Calculated properties

[r2SCAN+rVV10] SnTe in Cmcm: B0 = 30 GPa; vs experiment: SnTe (Fm-3m): bulk modulus = 37.8 GPa (isotropic average of measured elastic constants)
[r²SCAN] NiV2S4 in C2/m: B0 = 81 GPa